Computed values

The (311) surface of Rh8CdZn7Sb8 in Fm-3m was studied in r2SCAN+rVV10, where its surface energy equals 1.26 J/m2.
Within r²SCAN, PmSmF₆ in P321 is found to have a density of 6.87 g/cm³ and an energy above competing phases of 6 meV/atom.
Experiment gives IrSe2 (Pnma) a volume of 19.35 Å³/atom (diffraction). IrSe2 in Pa-3 was studied in r²SCAN, where its volume equals 18.5 Å³/atom.
As measured, Al2S3 (P61) has a formation enthalpy of -172.9 kcal/mol (298 K, combustion microbomb calorimetry). Within HSE, hexagonal alpha-Al₂S₃ (NM calculation) is found to have a formation energy of -1.20 eV/atom.
Within HSE, BeSiO3 in R-3c is found to have a theoretical least direct gap of 8.25 eV, a density of 3.91 g/cm³ and an energy above competing phases of 282 meV/atom.
Within r²SCAN, In8Ge7O24(CO4) in Pm is found to have a formation energy of -1.76 eV/atom.
Within band alignment in G0W0 (on r2SCAN's bands), the (110) Cs₂HfI₄Br₂ surface in Imm2 (remark: about 0.4 eV less on a face of like energy) is found to have a margin for making hydrogen at pH 7 by G0W0 of 1.23 eV and a limiting margin for splitting neutral water by G0W0 at the most stable face of 1.23 eV.
SrSn₂O₅ in Cmcm was studied in HSE, where its theoretical least direct gap equals 3.46 eV, its theoretical band gap with spin-orbit coupling equals 3.09 eV, its density equals 6.02 g/cm³ and its energy above competing phases equals 126 meV/atom.
Within r²SCAN, RbMg₆(BF₄)F₁₂ in P2₁/m is found to have a density of 3.00 g/cm³, an energy above competing phases of 41 meV/atom and a cohesive energy of 4.95 eV/atom.
Within r2SCAN+rVV10, ordered Li₄GeTe₀.₅Se₃.₅ in Pm is found to have a formation energy of -1.04 eV/atom.
Within r²SCAN, In₂(CN₂)₃ in R-3c is found to have a formation energy of -0.04 eV/atom.
YAu₃ in Cmcm was studied in r²SCAN, where its magnetic moment equals 0.00 μB/atom.
In the lab, SrO2 (I4/mmm) shows a density of 4.71 g/cm³ (tetragonal, X-ray density). SrO2 in I4/mmm was studied in r2SCAN+rVV10, where its density equals 4.83 g/cm³, its energy above competing phases equals -112 meV/atom and its cohesive energy equals 4.71 eV/atom.
Ca2Ag3AuZr2O8 in P2 was studied in the study of doping limits (r2SCAN, against HSE06's band edges), where its p-type doping limit above the valence-band top equals 0.31 eV and its n-type doping limit below the conduction-band bottom equals 2.04 eV.
Within r2SCAN+D4, the (100) surface of As2Se2S in C2/m is found to have a surface energy of 0.17 J/m2.
Within r2SCAN+rVV10, the (111) CaB₆ surface in Pm-3m is found to have a surface energy of 2.26 J/m2.
Within RPBE, Ru2GaAs in P21 (remark: +1.59 eV and +2.05 eV on other faces) is found to have an adsorption energy of C by RPBE of 2.64 eV.
Y₆Zr₂₁C₂₆ in Fm-3m was studied in GGA-PBEsol, where its bulk modulus equals 202 GPa.
ordered MgSnAs₁.₅P₀.₅ in C2 was studied in r2SCAN+rVV10, where its shear modulus equals 26 GPa and its Young's modulus equals 67 GPa.
When ErPt2 (Fd-3m) is measured, the formation enthalpy is -323.3 kJ/mol (powder, direct synthesis calorimetry). ErPt₂ in Fd-3m (compare: mixture) was studied in BEEF-vdW, where its formation energy in BEEF-vdW equals -1.072 eV per atom, its spread of the formation energy over BEEF-vdW's ensemble equals 0.112 eV per atom, its spread of the energy above the mixture of its competing phases equals 96 meV per atom and its share of the ensemble in which it lies below the mixture of its competing phases equals 19 %.
Within r2SCAN+rVV10, the (001) LaPtCd₂ surface in Cmcm is found to have a surface energy of 1.21 J/m2.
FeSbO4 in P2/c was studied in r2SCANh, where its theoretical band gap equals 3.34 eV.
Within r²SCAN, the (210) surface of NbNiSi in Pnma (no spin) is found to have a work function of 4.60 eV.
H at an interstitial site in ordered CuInSe₁.₅S₀.₅ in C2 was studied in a hydrogen-like model (on r2SCAN's band mass) (remark: a hydrogen-like estimate), where its defect's donor level, below the conduction-band bottom equals 0.01 eV and its defect's deepest level, from the nearer band edge equals 0.01 eV.
Within r²SCAN, MgFeSi2N4 in Pc is found to have a density of 3.79 g/cm³, an energy above competing phases of 51 meV/atom and a cohesive energy of 5.39 eV/atom.
Within r²SCAN, SrZn₂Si₂ in I4/mmm is found to have a volume of 19.0 Å³/atom.
LaWSbO₆ in P2₁/c was studied in GGA-PBEsol, where its formation energy equals -2.36 eV/atom.
ordered Sn₀.₂₅Ge₀.₇₅Se₂O₆ in P-1 was studied in r2SCAN+rVV10, where its magnetic moment equals 0.00 μB/atom.
The (110) surface of GaVO4 in Cmcm (on: cation) was studied in r2SCAN+U+rVV10 (remark: with the H2O and NH3 split), where its adsorption energy of H2O on a metal or metalloid ion less that of NH3 equals -0.26 eV.
Within r2SCAN+U, the (110) MnO₂ surface in Pbcn (on: anion) is found to have an adsorption energy of H on an anion of -1.77 eV.
Within r²SCAN, TmTa₂Pt₁₅Sn₂ in R-3m is found to have a volume of 16.1 Å³/atom.
Within r²SCAN, Nb3Ge in P4/mmm is found to have a formation energy of -0.25 eV/atom.